Simulation summary

When the Rb-Au-Sn compound Rb4Au7Sn2 (No. 166) is calculated with DFT-PBE, the density is 7.88 g cm⁻³, the energy above the convex hull of competing phases is -62 meV per atom, the cohesion energy is 2.72 eV atom⁻¹ and the Fermi-level density of states is 0.29 per eV per atom. We ran a Pourbaix diagram (r2SCAN, with tabulated energies of ions and oxides) on beta-trilead bis(orthophosphate) (No. 166) and found that its peak dissolved plus gaseous atom fraction on an O- and H-free basis for 5 ≤ pH ≤ 9 and 0.6 ≤ E ≤ 1 V is 100 %, its Pilling–Bedworth-type ratio (O-containing solid product volume over parent volume) at the point of lowest stability in the pH 5 to 9, 0.6 to 1 V window is 0.0, its largest thermodynamic driving force for aqueous decomposition ΔG_pbx from 0.6 to 1 V at pH 5 to 9 is 0.03 eV atom⁻¹ and its decimal logarithm of the peak solubility in mol/kg for 5 ≤ pH ≤ 9 and 0.6 V ≤ E ≤ 1 V is -1.1. When BaNi2BeGe (barium nickel beryllium germanide) (No. 62) is calculated with r2SCAN+rVV10, the enthalpy of formation is -0.3 eV atom⁻¹. We ran r2SCAN+rVV10 on rubidium azide (No. 166) and found that its average volume per atom is 23 A^3/atom. When Li2TiN2 (lithium titanium nitride) (No. 115) is calculated with hybrid DFT (HSE06), the enthalpy of formation is -1.0 eV atom⁻¹. When Ni2PdF6 (nickel palladium fluoride) (No. 136) is calculated with r2SCAN+U, the enthalpy of formation is -2.0 eV atom⁻¹. We ran r2SCAN+U on CrSbF8 (No. 20) and found that its density is 3.79 g cm⁻³ and its energy above the convex hull of competing phases is 0 meV per atom. We ran DFT (r2SCAN) on tetragonal europium(III) vanadate (No. 141) and found that its enthalpy of formation is -3.0 eV atom⁻¹.